Calculated properties

TaLiNa2S4 in P-42m, no. 111, under uniaxial strain of +1% in the [100] direction; HSE06 (remark: without LO-TO splitting); maximum zone-center phonon frequency (no LO-TO splitting) 444 1/cm
ordered Sb1.5P0.5As2Al in R3m, no. 160; r2SCAN; electronic density of states near the Fermi level (within about 0.2 eV) 0.326 states/eV per atom
SnTaSi2CGe3 in Cm, no. 8; PET-MAD-S 1.6 (machine-learned potential); volume 20.9 Å^3/atom
ordered In0.25Ga0.75P0.5Sb0.5 in P-4m2, no. 115, (001) biaxial strain, ε = -1%; PET-MAD-S 1.6 (machine-learned potential); minimum optical phonon frequency ω_min at the Γ point (imaginary modes negative) 56.32 1/cm
HfRb2Cl2I4 in C2/m, no. 12, under uniaxial strain of +1% in the [100] direction; PBEsol; volume 36.9 Å^3/atom
rhombohedral In2O3, (11-20) biaxial strain, ε = +0.75%; PBEsol; elastic strain energy 1.040 meV/atom; mean in-plane normal stress in the tension-positive convention 1.718 GPa
SnSi5C6 in P3m1, no. 156, (0001) biaxial strain, ε = -1.6%; PET-OMat-S+D3(BJ) (machine-learned potential); mean phonon thermal conductivity κ_ph at a temperature of 300 K 162.6 W/(m K); κ_L (⊥ c, 300 K) 208.4 W/(m K); c-axis phonon thermal conductivity κ_ph at T = 300 K 70.79 W/(m K); Tr(κ_L)/3 at 300 K with zero isotopic mass variance 200.6 W/(m K)
Cs2SrCaCl6 in Fm-3m; BEEF-vdW; formation energy from the elements -2.50 eV per atom
zinc-blende BeSe in F-43m, no. 216; HSE06; computed lowest direct bandgap 5.394 eV [measured: smallest direct gap 5.5 eV (zincblende, direct gap at zone centre)]
CaPb2BrCl5 in Cm; r2SCAN (remark: doubtful: it includes the strain energy of another functional's geometry); formation energy from the elements -1.77 eV per atom
Al2ZnO4 spinel; HSE06+BSE; refractive index at 589 nm including excitonic effects 1.834 [measured: refractive index 1.78 (single crystal, at 589 nm, 298 K)]
AlPtSr2 in R3m, no. 160; optB88-vdW; B_0 28 GPa
ordered MgS0.4Se0.4Te0.2 in R3m, no. 160; r2SCAN+D3(BJ); computed lowest direct bandgap 2.055 eV
SrO2 in Immm, no. 71, under uniaxial strain of -2% in the [100] direction; LDA; volume 14.4 Å^3/atom [measured: unstrained SrO2 (I4/mmm): volume 13.76 Å³/atom (diffraction)]
ordered Ba0.5Ca0.5CuGa in P-3m1, no. 164; optB88-vdW; volume 23.3 Å^3/atom
MnZn2I6 in P-31m, no. 162; r2SCAN+rVV10 (remark: without LO-TO splitting); maximum zone-center phonon frequency (no LO-TO splitting) 172 1/cm
Mg2SrN2 in P-3m1, no. 164; r2SCAN; B_0 103 GPa
CaAu3Si in I4mm; r2SCAN; electrical resistivity at 300 K 33.9 μΩ·cm
N in Cmcm, no. 63, under uniaxial strain of +1.5% in the [010] direction; HSE06+D3; c-axis length 5.893 angstrom; volumetric mass density 1.087 g/cm³; mean nearest-neighbour (NN) spacing 1.102 angstrom; shortest N–neighbor distance in the first coordination shell 1.102 angstrom; maximum first-shell N–neighbour separation r_max 1.102 angstrom; average transverse strain -0.521 % [measured: unstrained N2 (cubic, Pa-3): density 1.03 g/cm³]
AlY3 in Pm-3m, no. 221; r2SCAN; B_0 51 GPa
ordered AgInSe0.5S1.5 in C2, no. 5; HSE06; formation energy from the elements -0.56 eV per atom
In3P2As in C2/m, no. 12; HSE06; computed lowest direct bandgap 1.188 eV
CdCs2S2 in Ibam, no. 72, (010) biaxial strain, ε = +1.6%; HSE06; computed lowest direct bandgap 3.205 eV
MoFe2ScN in P4/mmm; r2SCAN (remark: not the ground state); minimum optical phonon frequency ω_min at the Γ point (imaginary modes negative) 158.2 1/cm